Simulation summary

According to DFT (PBEsol), NaCl-type HfC (+1% biaxial strain in the (111) plane) has a volume of 12.4 Å³/atom.

According to PET-OMat-S (machine-learned potential), Ni3Sn4 [C2/m] (at 5 GPa) has a volume of 17.4 Å³/atom. Measurements on Ni3Sn4 (C2/m) at ambient pressure find a volume of 17.86 Å³/atom (diffraction).

According to r²SCAN+D3(BJ)-ATM, BaSr3AsBiO [I4mm] has a volume of 30.5 Å³/atom.

At the r²SCAN+rVV10 level, Hf2AlC [R-3m] shows a volume of 16.4 Å³/atom.

At the DFT-LDA level, MgCd5S4Se2 [Pmm2] shows a volume of 24.7 Å³/atom.

According to MS0, HfZr2SiO8 [I-42m] has a volume of 10.6 Å³/atom.

According to HSE06 hybrid DFT, CdMgTe2 [P-4m2] (at 0.5 GPa) has a volume of 34.0 Å³/atom.

At the SOGGA level, monoclinic NbAlO4 (-2% biaxial strain in the (001) plane) shows a volume of 11.4 Å³/atom.

According to DFT (PBEsol), CuAu [I41/amd] has a volume of 14.3 Å³/atom. As measured, CuAu (P4/mmm) has a volume of 14.39 Å³/atom (diffraction).

At the DFT (PBEsol) level, WZrTa2C3 [R3m] shows a volume of 12.3 Å³/atom.

At the SCAN+rVV10 level, ZnCdMg2Te4 [P3m1] shows a volume of 32.3 Å³/atom.

According to PET-MAD-S 1.6 (machine-learned potential), La4N3 [Pm-3m] has a volume of 20.7 Å³/atom.

At the HSE06 hybrid DFT level, Rh2HfLa [P4/mmm] shows a volume of 19.8 Å³/atom.

According to rSCAN, Ru6GeSi2 [P-6] has a volume of 13.7 Å³/atom.

According to DFT (PBEsol), PtV [P4/mmm] (-2% biaxial strain in the (001) plane) has a volume of 13.4 Å³/atom. In experiments on unstrained PtV (P4/mmm), the volume is 14.08 Å³/atom (diffraction).

At the SevenNet-0 (machine-learned potential) level, TaZr3N [Pm-3m] shows a volume of 18.8 Å³/atom.

At the r2SCAN meta-GGA level, AgKCsSb [P21/m] (-2.4% biaxial strain in the (001) plane) shows a volume of 37.5 Å³/atom.

At the PET-OMAD-S (machine-learned potential) level, Ga3In4N2As5 [R3m] shows a volume of 22.4 Å³/atom.

At the rVV10 level, MgCN2 [R-3m] shows a volume of 11.1 Å³/atom.

At the r²SCAN+rVV10 level, ZnPb4S2Te3 [R3m] shows a volume of 36.5 Å³/atom.

At the HSEsol level, Ca2IrCdC [P4/mmm] shows a volume of 20.1 Å³/atom.

At the PET-OMAD-S (machine-learned potential) level, MoZr [P4/nmm] shows a volume of 18.3 Å³/atom.

According to OFR2, Co2ReTi3 [P4/mmm] has a volume of 13.5 Å³/atom.

According to DFT (PBEsol), Zn4SSeTe2 [Amm2] has a volume of 24.2 Å³/atom.

At the PET-MAD-S 1.6 (machine-learned potential) level, Cu2GeSe3 [P31m] shows a volume of 21.8 Å³/atom. In the lab, Cu2GeSe3 (Cc) shows a volume of 21.48 Å³/atom (293 K, diffraction).

At the HISS level, Sc2AuGa3 [P3m1] shows a volume of 18.2 Å³/atom.

At the r2SCAN meta-GGA level, CaAuAgIn [F-43m] shows a volume of 21.3 Å³/atom.

At the HSE06 hybrid DFT level, IrSr2H5 [I4mm] (+2.4% uniaxial strain along [001]) shows a volume of 14.1 Å³/atom.

According to r2SCAN meta-GGA, GaAlNP [R3m] has a volume of 15.5 Å³/atom.

At the r²SCAN+D3(BJ)-ATM level, LiLa2AgO2Se2 [P-4m2] shows a volume of 19.3 Å³/atom.

According to rVV10, HfTiTe6 [Pm] has a volume of 29.3 Å³/atom.

According to PET-OMAD-S (machine-learned potential), MgCd5S2Te4 [P3m1] (at 1.5 GPa) has a volume of 29.7 Å³/atom.